[rMS-RPBEl] InNiIrSc (F-43m), neutral Ni-on-Sc antisite (NiSc), 32-atom supercell: mean density of states in a window of roughly ±0.4 eV centred on E_F = 0.605 states/eV per atom
[GGA-PBEsol] CdTlRbSe2 (010) surface (C2/m), 6.6 Å slab: γ_surf = 0.3 J/m2
[HISS] SnSSe (F-43m): computed VBM–CBM gap = 1.7 eV [lab value: SnSSe (alloy, P-3m1): band gap 1.59 eV (nanostructure, diffuse reflectance)]
[LAK] hexagonal LaH3O3 (P6_3/m), neutral La vacancy defect (VLa), 28-atom supercell: total magnetization of the cell = 3 μB, highest spin magnetic moment among all atomic sites = 0.352 μB
[HSE06+D3(BJ)] MoTaTe4 (Pmn2_1), two-dimensional (2D) nanosheet, 2-layer: computed VBM–CBM gap = 0.0 eV
[HSE] Zn2Cd2MgS5 (010) surface (Imm2), 7.9 Å slab: computed VBM–CBM gap = 3.1 eV
[r2SCAN+rVV10] RhRu3 (P-6m2): mean density of states in a window of roughly ±0.4 eV centred on E_F = 0.897 states/eV per atom
[GGA-PBEsol] NiSbO2 (C222_1), neutral Sb vacancy defect (VSb), 32-atom supercell, referenced to the pure elements: E_form = 1.1 eV
[r2SCAN+SOC] Al3Ti2Hf2 (Cmmm): mean density of states in a window of roughly ±0.4 eV centred on E_F = 0.547 states/eV per atom
[GW (G0W0 from HSE06)] α-Ta2SrO6, As dopant on an O site (AsO) (site 2 of 4), 1/24 substitution: computed HOMO-LUMO energy gap ΔE_HL = 2.223 eV
[r²SCAN] Ti2ZrBa3O9 (Amm2), neutral Ba vacancy defect (VBa) (site 2 of 2), 30-atom supercell: total magnetization of the cell = 2 μB, highest spin magnetic moment among all atomic sites = 0.414 μB
[r²SCAN] InCu (P6_3/mmc), Ge dopant on an In site (GeIn), 1/12 substitution (remark: doubtful: a reported test of magnetic order or of stability may not show what is said of it): substitutional energy = 0.3 eV